{"formula": "tetragonal Rb2KInF6", "xc": "r2SCAN", "electron effective mass m* [m_0]": 0.58}
{"formula": "Ba2Cu3As4", "sg": "Ibam", "xc": "r2SCAN", "R(450 nm) [%]": 42, "R(550 nm) [%]": 43, "R(633 nm) [%]": 41, "R(650 nm) [%]": 40}
{"formula": "rhombohedral cesium rubidium calcium chloride Cs3Rb3CaCl8", "sg": "#166", "xc": "r2SCAN+rVV10", "in-plane electron effective mass m*_ab [m_0]": 0.52, "m_e* along c [m_0]": 0.55}
{"formula": "rhombohedral zinc cobalt tungsten oxide Zn2CoWO6", "sg": "#146", "xc": "r2SCAN+U", "modulus of rigidity [GPa]": 66.4, "tensile modulus [GPa]": 175, "Poisson's ratio ν": 0.32, "crystal density [g cm⁻³]": 7.26, "modulus of hydrostatic compression [GPa]": 163, "A^U": 0.19}
{"formula": "Ba2Gd(CO3)2F3", "sg": "Pbcn", "xc": "r2SCAN", "effective mass of holes in the a direction [m_0]": 9.8, "hole effective mass along the c axis [m_0]": 32}
{"formula": "LiRa2AmO6", "sg": "Fm-3m", "xc": "r2SCAN", "Am-site μ_spin magnitude (incl. SOC) [Bohr magnetons]": 0.24}
{"formula": "Ti4Nb3Sn", "sg": "P4/mmm", "xc": "r2SCAN", "density of states at the Fermi energy including spin-orbit interaction [per eV per atom]": 0.78}
{"formula": "tetragonal Co-Ni-Al compound Co3Ni12Al", "sg": "#123", "xc": "r2SCAN", "μ_Al [Bohr magnetons]": -0.04}
{"formula": "triclinic C8H7BF4O2Si", "sg": "#2", "xc": "r2SCAN+rVV10", "energy above the convex hull [meV per atom]": 436, "cohesive energy per atom [eV per atom]": 5.03, "crystal density [g cm⁻³]": 1.65}
{"formula": "monoclinic F7 Fe3 O1", "sg": "#9", "xc": "r2SCAN+U", "oxygen electric field gradient (V_zz) [×10²¹ V/m²]": -2.78, "O quadrupolar asymmetry parameter η_Q": 0.24, "abs(C_Q) for O [MHz]": 1.72, "highest-frequency O NQR line [MHz]": 0.510}
{"formula": "monoclinic strontium palladium iridium oxide Sr3PdIrO6", "sg": "#15", "xc": "r2SCAN", "V/N [Å³/atom]": 14.2}
{"formula": "orthorhombic F4 Li6 O1", "sg": "#63", "xc": "r2SCAN", "energy above the convex hull [meV per atom]": 61, "cohesive energy per atom [eV per atom]": 4.22, "crystal density [g cm⁻³]": 2.47}
{"formula": "cubic Al1 O6 Sb1 Sr2", "sg": "#225", "xc": "GW (G0W0@r2SCAN)", "calculated direct gap E_g^dir [eV]": 5.06, "quasiparticle residue at the top of the valence band": 0.79, "spectral weight of the quasiparticle peak at the CBM": 0.84, "calculated band-gap energy (incl. SOC) [eV]": 5.06, "calculated minimum direct band gap with spin-orbit coupling [eV]": 5.06}
{"formula": "cubic Mg-Rh-Cu compound MgRhCu4", "sg": "#216", "xc": "r2SCAN", "absorption cross section per unit volume of a small sphere in water from 400 to 700 nm [μm²/μm³]": 13, "absorption cross section per unit volume of a small sphere in water from 700 to 1350 nm [μm²/μm³]": 3.8}
{"formula": "tetragonal barium strontium tin nitride BaSr2SnN", "sg": "#123", "xc": "r2SCAN+rVV10", "calculated band-gap energy (incl. SOC) [eV]": 0.00}
{"formula": "triclinic potassium silver niobium bromide KAg2NbBr8", "sg": "#2", "xc": "r2SCAN+rVV10 shifted to the HSE06 gap", "calculated absorption threshold measured from the band-gap energy [eV]": 0.01, "absorption threshold for vertical transitions at α = 10 μm⁻¹ [eV]": 1.32, "direct optical absorption coefficient α at λ = 589 nm [per μm]": 19, "photovoltaic efficiency limit of a 0.5 μm film from direct optical transitions [%]": 30.1}
{"formula": "tetragonal scandium antimonide Sc2Sb", "sg": "#139", "xc": "r2SCAN", "DOS at E_F [per eV per atom]": 0.87}
{"formula": "Ti3MnFe4", "sg": "P4/mmm", "xc": "r2SCAN", "L* (CIELAB colour)": 75, "CIELAB a*": 2, "b* value": 0.00, "CIELAB chroma": 2}
{"formula": "monoclinic sodium thallium molybdenum fluoride Na2TlMoF6", "sg": "#14", "xc": "r2SCAN+U", "energy above the convex hull [meV per atom]": 46, "crystal density [g cm⁻³]": 4.89, "formation energy with SOC [eV per atom]": -2.692}
{"formula": "Na2LaHgF8", "sg": "P-1", "xc": "r2SCAN", "net spin moment [μB/atom]": 0.08}
{"formula": "monoclinic tin telluride Sn2Te5", "sg": "#12", "xc": "r2SCAN+rVV10", "bandgap pressure coefficient α_P [meV/GPa]": -357, "calculated bandgap volume deformation potential α_V [eV]": 7.05, "calculated volume deformation potential of the minimum direct band gap [eV]": 2.18, "modulus of hydrostatic compression [GPa]": 19.8}
{"formula": "triclinic lead rhodium fluoride Pb2RhF8", "sg": "#2", "xc": "r2SCAN", "effective mass of electrons at an angle of 5° to the crystallographic b axis [m_0]": 5.9, "effective mass m_n* for electrons 18° away from the a axis [m_0]": 21}
{"formula": "triclinic RbCON4H", "sg": "#2", "lab value": "volume = 14.21 Å³/atom (298 K, diffraction)", "xc": "r2SCAN", "V/N [Å³/atom]": 14.0}
{"formula": "monoclinic cesium rubidium neptunium oxide Cs2Rb3NpO6", "sg": "#12", "case": "recoil-free γ-ray resonance absorption by neptunium-237", "xc": "r2SCAN", "Np Mössbauer isomer shift with respect to NpAl2 [mm/s]": -80, "quadrupole coupling eQV_zz at the Np site [mm/s]": -11.14, "neptunium electric field gradient (V_zz) [×10²¹ V/m²]": -5.69, "Np quadrupolar asymmetry parameter η_Q": 0.08}